Computed values

* WC (P213): HSE (remark: doubtful: it includes the strain energy of another functional's geometry) energy relative to the P4/nmm structure 531.6 meV/atom
* Cs2K2HgSb2 (R-3m, No. 166): HLE16 mean electronic relative permittivity 4.118, long-wavelength refractive index (mean over directions) 2.029
* YBr3 (Pmmn): HSE06+BSE binding energy of the lowest direct exciton 1.328 eV, energy of the lowest bright exciton 3.148 eV, refractive index at 589 nm with excitons 2.009
* PdCo2PtIn2 (P3m1, No. 156): HSE volume 16 Å³ per atom
* Ba2TlNbO6 (R-3, No. 148), -0.8% [0001] uniaxial strain: r²SCAN volume 15 Å³ per atom
* NiCuCl6 (R-3, No. 148): TPSS (remark: doubtful: it includes the strain energy of another functional's geometry) formation energy -0.3 eV per atom
* Co2Ti3Ge4 (C2/m, No. 12): GGA-PBEsol volume 14 Å³ per atom
* CrGaBr2F (P4/mmm, No. 123), AFM, alternating (001) planes: r²SCAN density of states within about 0.4 eV of the Fermi level 0.128 states/eV per atom, largest spin moment on one atom 3.470 μB
* HfFe2 (Fd-3m, No. 227), ferromagnetic alignment: DFT-LDA density of states within about 0.2 eV of the Fermi level 1.188 states/eV per atom, spin polarisation near the Fermi level -10.12 %, largest spin moment on one atom 1.450 μB
* PbZnSbF (P4/nmm, No. 129): GGA-PBEsol volume 21 Å³ per atom
* BaZnAlGa2 (Imm2, No. 44): r²SCAN formation energy -0.4 eV per atom
* Co3Al2 (P4/mmm, No. 123), under biaxial strain of +1.5% in the (001) plane, other dimensions fixed: OFR2 net magnetic moment 0.5 μB per atom
* Pb3S2Te (P-3m1), P3m1 order with 17% unlike pairs: TPSS (remark: doubtful: it includes the strain energy of another functional's geometry) formation energy -0.5 eV per atom
* Fe5Al3 (Cmmm, No. 65), -0.75% [001] uniaxial strain: BEEF-vdW (remark: doubtful) reflectance at 589 nm 58.49 %, refractive index at 589 nm 2.879, extinction coefficient at 589 nm 3.563, refractive index at 193 nm 1.881, extinction coefficient at 193 nm 1.853
* Mg2LaTaO6 (R-3, No. 148), uniaxially strained by +3% along [11-20], zero transverse strain: GGA-PBEsol mean electron effective mass 0.86 electron masses
* Al5MoRh4 (P4/mmm, No. 123): r²SCAN volume 14 Å³ per atom
* KNp2Te6 (Immm, No. 71): PBEsol+SOC largest spin moment on one atom 3.078 μB, largest orbital moment on one atom, in size 3.297 μB
* TiCu2Al (P63/mmc), -0.75% biaxial strain in the (0001) plane: PET-OMat-S (machine-learned potential) volume 14 Å³ per atom [expt.: unstrained TiCu2Al (Fm-3m): volume = 13.66 Å³/atom (diffraction)]
* RbAgHgTe2 (I-4m2, No. 119): HSE lattice constant a 4.622 Å, lattice constant c 15.53 Å, density 6.498 g/cm³, mean distance to the nearest neighbour 3.111 Å
* YCr2AlO6 (R3), R3 order with 100% unlike pairs: GGA-PBEsol largest spin moment on one atom 2.517 μB
* BaSe2Mo2O11 (Cmc21, No. 36), (010) biaxial strain, ε = +0.75%: GGA-PBEsol lattice constant a 16.02 Å, lattice constant b 7.833 Å, lattice constant c 7.855 Å, density 4.470 g/cm³, mean distance to the nearest neighbour 1.799 Å, shortest distance from Mo to its first shell of neighbours 1.721 Å [expt.: BaSe2Mo2O11 (Cmc21): a = 15.883, b = 7.887, c = 7.78 Å (single crystal, single-crystal diffraction, on the paper's own axes)]
* Sc3MoCo4 (P4/mmm, No. 123): SevenNet-0 (machine-learned potential) (remark: without LO-TO splitting) highest zone-center phonon frequency 242 cm⁻¹
* SrHOCl (P63mc, No. 186): RPA@r2SCAN formation energy -2.4 eV per atom
* CaMgGe (P-62m, No. 189), +1.6% [0001] uniaxial strain: PBE0 (remark: doubtful: the run may have ended in a false, metastable or unconverged electronic or spin state) theoretical band gap 0.3 eV
* NaCa2GaO4 (I-42m, No. 121): optB88-vdW volume 15 Å³ per atom
* PbZnTe2 (R3m, No. 160): r2SCAN+D3(BJ) (remark: without LO-TO splitting) highest zone-center phonon frequency 210 cm⁻¹
* HfTiW2Si4 (Pmmm, No. 47): DFT-LDA density of states within about 0.2 eV of the Fermi level 0.554 states/eV per atom
* Ca3Mg (Cmcm, No. 63): GGA-PBEsol density of states within about 0.2 eV of the Fermi level 1.236 states/eV per atom
* NiGeO3 (R32, No. 155), R32 site ordering, fraction of unlike pairs = 88%: rigid-ion Morse (force field) (remark: not the ground state) bulk modulus 233 GPa
* Mg4Zn4Se7Te (P3m1, No. 156): HSE theoretical smallest direct gap 1.615 eV
* PtIrGeSi (Pm, No. 6): BLYP volume 17 Å³ per atom
* Sr2HgPAs (Cmc21, No. 36): GGA-PBEsol shear modulus (Hill average) 27.89 GPa, Young's modulus (Hill average) 69.87 GPa, Poisson's ratio (Hill average) 0.253, longitudinal speed of sound in a polycrystal 3.776 km/s, transverse speed of sound in a polycrystal 2.172 km/s